DFT results

According to DFT (r2SCAN), a (011) slab of Ta$_{3}$BiY$_{12}$O$_{28}$ [P2] (remark: may be polar) has a surface energy of 1.2 J/m².
According to DFT (r2SCAN), Nb$_{22}$Se$_{5}$S$_{6}$ [C2/m] has a theoretical band gap of 0.0 eV.
According to DFT (r2SCAN), interstitial H in FeNi12Ga2Sb [I4/mmm] has a binding energy of one added H atom of 0.18 eV, a volume that one added H atom takes up of 1.5 Å³, a change of the cell's net moment with one H atom added of -1.06 μB and a net moment lost on adding one H atom of 1.06 μB.
According to DFT (r2SCAN), GaCuLa$_{4}$As$_{2}$F$_{2}$ [P6$_{3}$/mmc] has a mean surface energy of the equilibrium shape of 0.82 J/m², a share of the equilibrium shape on its main form of face of 35 %, a flatness of the equilibrium shape of 1.49, an elongation of the equilibrium shape of 1, a sphericity of the equilibrium shape of 0.90 and a formation energy of a 5 nm particle of -1.905 eV per atom.
At the hybrid DFT (HSE06) level, K2PaSbO6 [Fm-3m] shows a theoretical least direct gap of 5.18 eV and a theoretical band gap with spin-orbit coupling of 4.95 eV.
At the r²SCAN+rVV10 level, CoIn2S4 [Fd-3m] shows a magnetic moment of 0.0 μB per atom.
According to DFT (r2SCAN), Cd$_{2}$Li$_{3}$SbO$_{6}$ [Fddd] has a formation energy of -1.7 eV per atom.
According to DFT (r2SCAN), a (001) slab of SnSrBa [Pnma] (remark: on (001), N next to Ba and Sr, H to Ba, Sn and Sr) has an energy of NH3's fragments side by side in r2SCAN of -1.41 eV.
According to DFT (r2SCAN), Ni$_{5}$Fe$_{4}$P$_{4}$ [I4/m] has a formation energy of -0.2 eV per atom.
At the DFT (r2SCAN) level, Pt$_{3}$SrO$_{6}$ [C2/m] shows a formation energy of -1.0 eV per atom.
At the DFT (r2SCAN) level, NiCr$_{3}$Ru$_{4}$B$_{8}$O$_{24}$ [P-1] shows a density of 5.08 g/cm³, an energy above competing phases of 30 meV/atom, a cohesive energy of 6.02 eV/atom and a states at Fermi level of 0.09 per eV per atom.
At the r²SCAN+rVV10 level, In$_{4}$MgTe$_{4}$ [P-3m1] shows a density of 6.31 g/cm³, an energy above competing phases of 41 meV/atom, a cohesive energy of 2.97 eV/atom and a states at Fermi level of 0.35 per eV per atom.
At the r²SCAN linear response level, D019 GaFe$_{3}$ (transition: Curie) shows a mean-field Curie temperature by linear response of 1736 K, a Curie-Weiss temperature by linear response of 1736 K, a magnon bandwidth by linear response of 522 meV and a spin-wave stiffness by linear response of 366 meV Å².
According to DFT (r2SCAN), Zr$_{4}$As$_{3}$ [I-43d] has a volume of 19 Å³ per atom.
At the DFT (r2SCAN) level, Zr$_{2}$ScC$_{3}$ [C2/m] shows a shear modulus of 136 GPa and a Young's modulus of 335 GPa.
At the DFT (r2SCAN) level, a (01-12) slab of Al$_{3}$Pm [R-3m] shows a surface energy of 1.2 J/m².
According to r²SCAN+U, URb$_{2}$O$_{4}$ [I4/mmm] has a shear modulus of 27 GPa and a Young's modulus of 70 GPa.
According to LDA against the same mixture relaxed again, Bi$_{7}$BeCuPd$_{15}$ [P1] (compare: mixture) has an energy in LDA above the mixture of its competing phases of 73 meV per atom.
At the DFT (r2SCAN) level, Ir7Si17 [Fm-3m] shows a volume of 15 Å³ per atom.
According to r²SCANh, α-Al$_{2}$SrO$_{4}$ has a formation energy of -3.3 eV per atom. Experiment gives Al2SrO4 (P21) a formation enthalpy of -2338.9 kJ/mol (298 K).
According to a calculation of effective masses (r²SCAN on HSE06's structure, without spin-orbit coupling), GaBeSiN$_{3}$ [P2$_{1}$] has a distance from the electrons' edge to the other spin's of 0.00 eV, an electrons' distance to the next band at their edge of 1.28 eV, a holes' least distance to the next band, among the states near their edge of 0.14 eV, a hole mass in the lightest direction of 0.58 mₑ, a distance from the holes' edge to the other spin's of 0.00 eV and a holes' distance to the next band at their edge of 0.22 eV.
According to hybrid DFT (HSE06), Al$_{17}$ZnTiAs$_{19}$ [P1] has a theoretical band gap of 1.8 eV.
At the DFT (r2SCAN) level, TaSbO$_{5}$ [P2$_{1}$/c] shows a density of 7.72 g/cm³, an energy above competing phases of 16 meV/atom and a cohesive energy of 5.78 eV/atom.
According to HSEsol, Lu$_{3}$Ba$_{4}$NaH$_{6}$O$_{6}$ [P2$_{1}$/c] has a theoretical least direct gap of 4.12 eV, a density of 6.28 g/cm³ and an energy above competing phases of 38 meV/atom.
At the r²SCAN+rVV10 level, Sn$_{2}$Nb$_{2}$C [R-3m] shows a density of 8.31 g/cm³, a cohesive energy of 5.98 eV/atom and a states at Fermi level of 0.463 per eV per atom.
According to hybrid DFT (HSE06), Ca$_{2}$P$_{2}$Se$_{6}$ [P2$_{1}$/c] has a volume of 25 Å³ per atom. In experiments on it, the volume is 24.90 Å³/atom (diffraction).
According to DFT (r2SCAN), ZrVO [P4/nmm] has a volume of 13 Å³ per atom.
According to DFT (r2SCAN), NdRuSiH [P4/nmm] has a formation energy of -0.8 eV per atom.
At the r²SCAN+U level, natrotantite (Ta$_{4}$Na$_{2}$O$_{11}$) (spin-restricted) shows a shear modulus of 57.6 GPa and a Young's modulus of 155 GPa.
According to r²SCAN+rVV10, tetragonal WMgSr$_{2}$O$_{6}$ has a formation energy of -3.1 eV per atom.
At the RPBE level, a (001) slab of Au$_{2}$Ta$_{9}$ [P4/nmm] (slab: large) shows an adsorption energy of CO by RPBE of -0.34 eV.
At the DFT (r2SCAN) level, AlLuSeS$_{2}$ [R3m] shows a volume of 24 Å³ per atom.